{"formula": "2H-CuGaO₂", "sg": "No. 194", "case": "(0001) in-plane biaxial strain of +1.6%, no out-of-plane cell relaxation", "xc": "MACE-MPA-0+D3(BJ) (machine-learned potential)", "remark": "without LO-TO splitting", "highest zone-center phonon frequency [cm-1]": 665, "experimental value": "unstrained CuGaO2 (rhombohedral delafossite, R-3m): highest zone-centre phonon 729 cm⁻¹ (Raman spectroscopy)"}
{"formula": "MgCdHF₃", "sg": "No. 63", "xc": "SevenNet-0 (machine-learned potential)", "shear modulus (Hill average) [GPa]": 28.32, "Young's modulus (Hill average) [GPa]": 73.99, "Poisson's ratio (Hill average)": 0.306, "longitudinal speed of sound in a polycrystal [km/s]": 5.060, "transverse speed of sound in a polycrystal [km/s]": 2.674, "elastic Debye temperature [K]": 372.8}
{"formula": "Pb₃ZrNb₂O₉", "sg": "No. 35", "xc": "PBE", "formation energy [eV/atom]": -2.14}
{"formula": "LaSc₂S₄I", "sg": "No. 123", "xc": "PET-OMAD-S (machine-learned potential)", "remark": "without LO-TO splitting", "highest zone-center phonon frequency [cm-1]": 303}
{"formula": "ordered Hf₀.₅Zr₀.₅Se₂", "sg": "No. 65", "xc": "PBEsol", "energy relative to the R-3m structure [meV/atom]": -116.6}
{"formula": "Ta₂Se₅", "sg": "No. 65", "xc": "r2SCAN", "volume [Å³/atom]": 28.3}
{"formula": "ordered Si₀.₅Sn₀.₅", "sg": "No. 156", "xc": "PBE", "volume [Å³/atom]": 27.9}
{"formula": "NiPd", "sg": "P-6m2", "xc": "MACE-MPA-0 (machine-learned potential)", "elastic constant C44 [GPa]": 56.54, "Poisson's ratio (Hill average)": 0.329, "longitudinal speed of sound in a polycrystal [km/s]": 4.988, "transverse speed of sound in a polycrystal [km/s]": 2.519, "elastic Debye temperature [K]": 354.2}
{"formula": "rhombohedral Bi", "sg": "R-3m", "xc": "PBE", "remark": "doubtful", "density of states within about 0.4 eV of the Fermi level [states/eV per atom]": 0.155}
{"formula": "HfZrTi₂S₈", "sg": "No. 25", "xc": "AM05", "remark": "doubtful: the average over energy may be far from the value at the Fermi level itself, and can even change the other way", "density of states within about 0.4 eV of the Fermi level [states/eV per atom]": 0.183}
{"formula": "TiTaAl₆", "sg": "No. 12", "case": "(001) in-plane biaxial strain of +2%, no out-of-plane cell relaxation", "xc": "optB88-vdW", "calculated band gap [eV]": 0.00}
{"formula": "Ga4Se3S", "sg": "P3m1", "xc": "PBE+D3(BJ)", "volume [Å³/atom]": 23.8}
{"formula": "Al2NAs", "sg": "Pm", "case": "on the lattice of Ga2NAs", "xc": "PW91", "density of states within about 0.4 eV of the Fermi level [states/eV per atom]": 0.052}
{"formula": "TlI₃", "sg": "No. 139", "xc": "PBE+D3(BJ)", "volume [Å³/atom]": 38.8}
{"formula": "ordered CdS₀.₅Se₀.₅", "sg": "No. 156", "case": "+2.4% biaxial strain parallel to (10-10)", "xc": "PBE", "volume [Å³/atom]": 28.6}
{"formula": "cubic Mn3Ga", "sg": "Fm-3m", "xc": "r2SCAN", "remark": "not the ground state; doubtful", "elastic constant C11 [GPa]": 61.49, "elastic constant C12 [GPa]": 72.77, "elastic constant C44 [GPa]": 89.62}
{"formula": "BiAlO₃", "sg": "No. 160", "case": "+1.5% biaxial strain parallel to (0001)", "xc": "mBJ", "calculated smallest direct gap [eV]": 4.071}
{"formula": "BaPbSn₂O₆", "sg": "No. 38", "case": "-0.8% biaxial strain parallel to (001)", "xc": "PBE", "volume [Å³/atom]": 14.3}
{"formula": "CdGa₂SnO₆", "sg": "No. 164", "case": "+1% biaxial strain parallel to (0001)", "xc": "PBE+D3(BJ)", "lattice constant a [Å]": 3.285, "lattice constant c [Å]": 13.26, "density [g/cm³]": 6.253, "mean distance to the nearest neighbour [Å]": 1.980, "shortest distance from Cd to its first shell of neighbours [Å]": 2.289, "longest distance from Cd to its first shell of neighbours [Å]": 2.289}
{"formula": "Ba₃CdF₈", "sg": "No. 221", "xc": "PBE", "lowest optical phonon at the zone centre (negative if imaginary) [cm⁻¹]": -102.9, "mean electronic relative permittivity": 2.463, "long-wavelength refractive index (mean over directions)": 1.569, "birefringence (extraordinary less ordinary index)": 0.000}
{"formula": "Mn₂CoPd", "sg": "No. 123", "xc": "SevenNet-l3i5 (machine-learned potential)", "volume [Å³/atom]": 13.5}
{"formula": "GeBi₂Sb₂Te₇", "sg": "No. 156", "case": "(0001) in-plane biaxial strain of +2%, no out-of-plane cell relaxation", "xc": "rev-vdW-DF2", "mean distance to the nearest neighbour [Å]": 3.083, "shortest distance from Sb to its first shell of neighbours [Å]": 3.057, "longest distance from Sb to its first shell of neighbours [Å]": 3.232}
{"formula": "ordered Hf₀.₇₅Zr₀.₂₅Se₂", "sg": "No. 12", "xc": "TPSS", "remark": "doubtful: it includes the strain energy of another functional's geometry", "formation energy [eV/atom]": -1.23}
{"formula": "WCrSe₄", "sg": "No. 187", "xc": "PBE", "remark": "doubtful: it includes the strain energy of another functional's geometry", "formation energy [eV/atom]": -0.49}
{"formula": "ordered Hf₀.₇₅Zr₀.₂₅O₂", "sg": "No. 115", "xc": "PBE0", "calculated smallest direct gap [eV]": 6.858}
{"formula": "2H-BaMnO₃", "sg": "No. 194", "case": "spin-paired calculation", "xc": "WC", "remark": "doubtful: it includes the strain energy of another functional's geometry", "energy relative to the ferromagnetic start [meV per Mn atom]": 565.3}
{"formula": "CaNi₂O₄", "sg": "No. 88", "case": "+1.2% biaxial strain parallel to (001)", "xc": "MACE-MPA-0 (machine-learned potential)", "energy relative to the unstrained cell [meV/atom]": 1.193, "mean in-plane stress, positive in tension [GPa]": 1.363}
{"formula": "ReRu", "sg": "No. 221", "xc": "PBEsol", "formation energy [eV/atom]": 0.58}
{"formula": "Zr4Ti2NbMoSi8", "sg": "Cm", "xc": "PBE", "density of states within about 0.4 eV of the Fermi level [states/eV per atom]": 0.487}
{"formula": "V₅CN₄", "sg": "No. 166", "xc": "r2SCAN", "volume [Å³/atom]": 8.7}
{"formula": "BaSr3Si4N8", "sg": "Cm", "case": "-1.5% biaxial strain in the (001) plane", "xc": "revPBE+D3(BJ)", "hole mass (harmonic mean over directions) [m_e]": 0.809}
{"formula": "TiV₂NbO₈", "sg": "No. 65", "case": "-0.5% biaxial strain parallel to (001)", "xc": "PBEsol", "lattice constant a [Å]": 6.481, "lattice constant b [Å]": 6.502, "lattice constant c [Å]": 5.889, "density [g/cm³]": 4.960, "mean distance to the nearest neighbour [Å]": 1.943, "shortest distance from V to its first shell of neighbours [Å]": 1.908}